Calculations on triclinic Sn₃Ge₅Se₈ in P1 with PET-MAD-S 1.6 (machine-learned potential) (remark: doubtful: it includes the strain energy of another functional's geometry) yield an energy relative to the Cm ordering with 75% unlike pairs of -1.278 meV/atom.
In experiments on C14H10 (P21), a = 8.472, b = 6.166, c = 9.467 Å (on the paper's own axes). With HSE06+D3, we obtain for phenanthrene (C₁₄H₁₀) (pressure: 3 GPa) a unit-cell parameter a of 7.888 Å, a unit-cell parameter b of 5.638 Å, a lattice parameter c of 8.933 Å, a calculated density of 1.497 g/cc, a mean nearest-neighbour distance of 1.133 Å and a distance from hydrogen to the closest atom in its first coordination shell of 1.077 Å.
Calculations on trigonal HfTiSe₂Te₂ in P3m1 (pressure: 1.5 GPa) with DFT (LDA) yield a N(E) within ~0.2 eV of E_F of 0.352 states/eV per atom.
With hybrid DFT (HSE06), we obtain for GdNiO2 in R-3m a total magnetic moment per atom of 1.5 μB per atom.
With DFT (PBEsol), we obtain for BaSrTl2I6 in R3 a frequency of the lowest Γ-point optical mode (negative values denote imaginary frequencies) of 19.91 1/cm, a threshold energy for strong absorption (10 per micrometer) of 3.620 eV, a power reflection coefficient at 589 nm of 15.49 %, a real refractive index (589 nm) of 2.298, a k (589 nm) of 0.000 and a real refractive index (193 nm) of 1.382.
Calculations on tetragonal Ba₂CdN₂ in I4/mmm (+1% axial strain along [110] at fixed cross-section) with GLLB-SC (remark: doubtful) yield an orientationally averaged effective hole mass (harmonic average) of 0.882 m_0.
Calculations on orthorhombic TaNbPd₄ in Cmmm with DFT (LDA) (remark: doubtful: it includes the strain energy of another functional's geometry) yield a formation energy from the elements of -0.4 eV per atom.
With DFT (PBEsol), we obtain for rhombohedral HfTi₂Cr₂N₅ in R3m ((101̄0) biaxial strain, ε = -3.6%) a volume per atom of 9 Å³/atom.
Calculations on CSe2 in Pa-3 with MS-PBEl yield an orientationally averaged effective hole mass (harmonic average) of 1.227 m_0.
With DFT (PBEsol), we obtain for rhombohedral Nb₃Mo₃PbGe in R3 a N(E) within ~0.2 eV of E_F of 0.442 states/eV per atom, a Hill shear modulus of 99.83 GPa, a Hill-averaged Young's modulus of 258.5 GPa, an elastic stiffness constant C11 of 338.5 GPa, an elastic stiffness constant C12 of 140.0 GPa and an elastic stiffness constant C13 of 152.3 GPa.
With EAM (force field), we obtain for Cu7PtAu in Imm2 a volume per atom of 12 Å³/atom.
With hybrid DFT (HSE06), we obtain for Cu3Au-type Pt₃In a N(E) within ~0.2 eV of E_F of 0.525 states/eV per atom and a mean Fermi velocity ⟨v_F⟩ of 5.667 10⁵ m/s.
When unstrained ZrB12 (Fm-3m) is measured, the volume is 7.81 Å³/atom (140 K, diffraction). With OFR2, we obtain for ZrB12 in Fm-3m (+2% biaxial strain in the (001) plane) a volume per atom of 8 Å³/atom.
With MS-B86bl, we obtain for orthorhombic VAsSiO in Pmma a total magnetic moment per atom of 0.4 μB per atom.
With DFT (LDA), we obtain for tetragonal Zr₂Cu a N(E) within ~0.2 eV of E_F of 0.644 states/eV per atom and a mean Fermi velocity ⟨v_F⟩ of 3.911 10⁵ m/s.
With MACE-MPA-0 (machine-learned potential), we obtain for cubic WNiCoCu in F4̄3m a formation energy from the elements of 0.1 eV per atom.
Calculations on rhombohedral YbOCl in R3̄m (-2% [112̄0] uniaxial strain) with MS1 (remark: 4f levels left out) yield a calculated minimum direct band gap of 5.604 eV.
Calculations on ZrTi2GeO8 in Cm (at 2.5 GPa) with GLLB-SC yield a calculated VBM–CBM gap of 4.7 eV.
Calculations on orthorhombic WAu₅ in Cmmm with HISS yield a calculated VBM–CBM gap of 0.0 eV.
With DFT (PBEsol), we obtain for tetragonal Sc₃TiPd₄ in I4/mmm ((001) biaxial strain, ε = +2%) a volume per atom of 17 Å³/atom.
With hybrid DFT (HSE06), we obtain for RbAgSiCl6 in P312 (at 4 GPa) a calculated VBM–CBM gap of 4.3 eV.
With HISS, we obtain for trigonal ScNb₃C₂P₂ in P3m1 (+1% [11̄00] uniaxial strain) a volume per atom of 14 Å³/atom.
With PBEsol+DMFT, we obtain for monoclinic Ca₂Y₃TiO₈ in Cm a largest persistent d-electron local moment in the paramagnet of 0.847 Bohr magnetons and a largest equal-time local magnetic moment of any d shell of 1.332 Bohr magnetons.
With hybrid DFT (HSE06), we obtain for monoclinic Ta₄CoAl₃ in Cm a calculated VBM–CBM gap of 0.0 eV.
With DFT (r2SCAN), we obtain for monoclinic Pd₃Sb₄ in C2/m (pressure: 7.5 GPa) a N(E) within ~0.2 eV of E_F of 0.388 states/eV per atom.
Calculations on Nb2Ti3S2Se8 in P3m1 with MVS yield a calculated VBM–CBM gap of 0.0 eV.
With hybrid DFT (HSE06), we obtain for orthorhombic TaMoAuAl₅ in Pmm2 an elastic-constant Debye temperature T_D of 453.1 K.
Calculations on tetragonal Fe₄IrPdSi₂ in P4̄m2 with DFT (r2SCAN) yield a formation energy from the elements of -0.3 eV per atom.
With DFT (PBEsol), we obtain for trigonal KCoGaF₆ in P312 a formation energy from the elements of -2.4 eV per atom.
With DD-PBE0, we obtain for tetragonal CFN in I4mm (pressure: 2 GPa) a calculated minimum direct band gap of 11.00 eV and a median optical excitation energy of 14.02 eV.
Calculations on monoclinic BaScAuSe₃ in P2₁/m with PBE0 yield a calculated minimum direct band gap of 1.597 eV.
Calculations on monoclinic Ta₂Ru in C2/m (+1.2% [100] uniaxial strain) with DFT (r2SCAN) yield a volume per atom of 17 Å³/atom.